[DFT-r2SCAN] Ag4PbBi2CdCr16O56 in I4: density = 4.20 g cm⁻³, E_hull (compound itself excluded from the hull) = 23 meV per atom, cohesive energy per atom = 4.50 eV/atom
[DFT-r2SCAN] ScZn in Pm-3m: volume = 19 A^3/atom
[DFT-r2SCAN] B2KO6Ta in Pmn2_1, orthorhombic: net magnetic moment μ = 0.0 Bohr magnetons per atom
[r2SCAN+rVV10] SrCaTe2 in R-3m: bulk elastic modulus = 39 GPa
[r2SCAN+U] CaGeMnO5(100) in C2/c, monoclinic: E_surf = 0.9 J/m^2
[DFT-r2SCAN] Ba12Cu10O39Zr11 in P-42m, tetragonal: calculated energy band gap = 0.0 eV
[DFT-HSE06] ordered InAs0.25P0.75 in P-43m, cubic: calculated Eg^dir = 1.15 eV
[the study of doping limits (r2SCAN+rVV10, against HSE06's band edges)] I4NbO2Ta in Pmn2_1, orthorhombic: p-type pinning level E_pin − E_VBM = 0.05 eV, CBM energy minus n-type Fermi-level pinning energy = -1.08 eV
[DFT-r2SCAN] alpha-quartz O2Si: volume = 13 A^3/atom [lab value: volume 12.62 Å³/atom (diffraction)]
[DFT-r2SCAN] NaAgAu2Hf2O6 in C2/m, (100) surface: E_surf = 0.8 J/m^2
[DFT-r2SCAN] Heusler AlHfPd2(211) in Fm-3m, cubic (remark: perhaps lowered by a distortion): E_surf = 1.8 J/m^2
[DFT-r2SCAN] A15 GeMo3(110) in Pm-3n, cubic: E_surf = 2.5 J/m^2
[HSE06 with spin-orbit coupling] AgNaSnTe2 in Pnma, orthorhombic: calculated energy band gap = 0.8 eV
[DFT-r2SCAN] Co2SbSnTi2 in P-4m2, tetragonal: density = 7.39 g cm⁻³, E_hull (compound itself excluded from the hull) = 59 meV per atom, cohesive energy per atom = 4.56 eV/atom, total density of states (TDOS) at EF = 0.96 per eV per atom
[r2SCAN+rVV10] CSiTi2 MAX phase: net magnetic moment μ = 0.0 Bohr magnetons per atom
[DFT-r2SCAN] AsF6K in R-3, rhombohedral: volume = 14 A^3/atom [lab value: volume 14.17 Å³/atom (291 K, diffraction)]